First-principles data

## WSSe in #156
PET-MAD-S 1.6+D3(BJ) (machine-learned potential) results
volume: 19.3 Å³/atom

## TaYB₄ in #47
PET-OMAD-S (machine-learned potential) results
volume: 10.2 Å³/atom

## Hf₅Se₇Te₃ in #156
PBE+D3(BJ) results
volume: 25.5 Å³/atom

## Pb3Zr2TiO9 in Amm2
SevenNet-l3i5+D3(BJ) (machine-learned potential) results
volume: 14.1 Å³/atom

## Ca₅OSe₄ in #139, pressurized to 4 GPa
PET-OMat-S+D3(BJ) (machine-learned potential) results
volume: 21.9 Å³/atom

## ZrSiO₄ in #14
PET-OMAD-S (machine-learned potential) results
volume: 10.0 Å³/atom
experiment: ZrSiO4 (I41/amd): volume 10.99 Å³/atom (diffraction)

## SbTaP2Cl2 in P-6m2
PBE+D3(BJ) results
volume: 23.0 Å³/atom

## HgAlGaSe4 in I-4
GGA-PBEsol results
volume: 25.3 Å³/atom

## ScNa₃I₆ in #225, pressurized to 1.5 GPa
GGA-PBEsol results
volume: 37.1 Å³/atom

## Ba3SrNb2O9 in P63/mmc
PET-OMat-S+D3(BJ) (machine-learned potential) results
volume: 16.9 Å³/atom
experiment: volume 16.33 Å³/atom (diffraction)

## GaB₂AsSb₂ in #44
GGA-PBE results
volume: 20.2 Å³/atom

## ZrSnS3Se in P3m1, +1.5% biaxial strain in the (0001) plane
PET-MAD-S 1.6+D3(BJ) (machine-learned potential) results
volume: 24.2 Å³/atom

## CoScLiF₆ in #102
PBE+U results
volume: 12.1 Å³/atom

## MnMgLiF₆ in #15
PBE+U results
volume: 11.1 Å³/atom

## IrSrCd₂O₆ in #225
MACE-MPA-0 (machine-learned potential) results
volume: 15.5 Å³/atom

## Al₂TiLaO₆ in #155, pressurized to 7.5 GPa
GGA-PBEsol results
volume: 9.8 Å³/atom

## Li2ClF in P4/mmm
GGA-PBE results
volume: 13.2 Å³/atom

## Be₂Ge in #225
r²SCAN results
volume: 12.8 Å³/atom

## V₃TiO₆ in #146, (0001) plane strained biaxially by -0.5%
GGA-PBEsol results
volume: 9.6 Å³/atom

## orthorhombic Sr₂Si, (010) plane strained biaxially by +0.75%
PET-MAD-S 1.6 (machine-learned potential) results
volume: 33.7 Å³/atom
experiment: unstrained Sr2Si (Pnma): volume 33.35 Å³/atom (diffraction)

## InPd₅As in #123, (001) plane strained biaxially by +1.5%
GGA-PBEsol results
volume: 16.1 Å³/atom

## AlGa₂Fe₂Lu in #191
GGA-PBE results
volume: 15.8 Å³/atom

## PdPt₃Ge₂Si₂ in #6
MACE-MPA-0 (machine-learned potential) results
volume: 15.9 Å³/atom

## TiSi₂O₆ in #5, (001) plane strained biaxially by +1.5%
rigid-ion Morse (force field) results
volume: 14.8 Å³/atom